DFT results

According to DFT-HSE06, HfTiO4 in P-4m2 has a calculated minimum direct band gap of 3.937 eV.

At the DFT (LDA) level, In3Se2S in Cm (+2% biaxial strain parallel to (100)) shows a calculated minimum direct band gap of 0.277 eV.

According to DFT (LDA), SnC2O6 in C222 (P = 2.5 GPa) has a calculated minimum direct band gap of 1.921 eV.

At the HSE06@PBE level, LiCaBr3 in Pm-3m shows a calculated minimum direct band gap of 4.354 eV.

When Al0.5In0.5N (alloy, wurtzite, P63mc) is measured, the optical gap is 2.56 eV (film, sputtered on sapphire, degenerate n-type 10^20-10^21 cm-3, Burstein-Moss shifted). At the WC level, InAlN2 in R-3m (keeping the ScAlN2 lattice) shows a calculated minimum direct band gap of 2.685 eV.

According to PBE+D3(BJ), In2AlGaO6 in Cm has a calculated minimum direct band gap of 2.259 eV.

At the GW (G0W0@PBE) level, Sn3SiO8 in Immm shows a calculated minimum direct band gap of 3.254 eV.

At the DFT-PBE level, Ag2GaAlO4 in P-6m2 (+1.6% biaxial strain parallel to (10-10)) shows a calculated minimum direct band gap of 1.634 eV.

At the HSE06@PBE level, GeSi7 in I-42m shows a calculated minimum direct band gap of 1.254 eV.

Measurements on GeO2 (rutile, P42/mnm) at ambient pressure find a band gap of 4.68 eV (10 K, optical absorption). At the DFT (LDA) level, rutile GeO2 in P42/mnm (P = 9 GPa) shows a calculated minimum direct band gap of 2.001 eV.

At the DFT-HSE06 level, Be2C in Fm-3m shows a calculated minimum direct band gap of 5.125 eV.

At the r2SCAN0 level, HfZr3S8 in Pmm2 shows a calculated minimum direct band gap of 2.709 eV.

At the HSE06@PBE level, SiSbAsO7 in P63 (+0.8% biaxial strain parallel to (11-20)) shows a calculated minimum direct band gap of 3.788 eV.

In experiments on NaF (Fm-3m), the band gap is 11.0 eV. According to HSE03, rock-salt NaF has a calculated minimum direct band gap of 8.618 eV.

At the DFT-PBE level, SnOS in P213 (+1% [110] uniaxial strain) (remark: doubtful: the gap is so narrow that the bands may be crossed or inverted) shows a calculated minimum direct band gap of 0.233 eV.

According to GW (G0W0@PBE), Ge3Si in P63mc (under +3% shear between [0001] and [1-100]) (remark: doubtful: the step to a band edge, which was taken from another method's bands, may not hold here) has a calculated minimum direct band gap of 0.666 eV.

At the PBE+D3(BJ) level, Mo2SSe3 in P3m1 shows a calculated minimum direct band gap of 1.190 eV.

At the PBE0@PBE level, Al3InN4 in Pm-3m (-2% [110] uniaxial strain) shows a calculated minimum direct band gap of 5.399 eV.

At the DFT-HSE06 level, a two-dimensional (2D) nanosheet of TiS2 (keeping the SnS2 lattice) shows a calculated minimum direct band gap of 1.501 eV.

Measurements on RbI (Fm-3m) find a band gap of 6.1 eV (rocksalt). According to GW (G0W0@PBE), rock-salt RbI in Fm-3m has a calculated minimum direct band gap of 6.031 eV.

At the HSE06@PBE level, CdZn2S2Se in P3m1 (keeping the MgZn2S2Se lattice) shows a calculated minimum direct band gap of 2.475 eV.

According to HSE06@PBE, BaPbZr2O6 in Pmm2 has a calculated minimum direct band gap of 5.063 eV.

According to GW (G0W0@PBE), CdZnSeTe in Pmm2 (-2.4% biaxial strain parallel to (100)) has a calculated minimum direct band gap of 1.263 eV.

According to PBE0@PBE, BaCaHfZrO6 in Pmmm (at 6 GPa) has a calculated minimum direct band gap of 6.112 eV.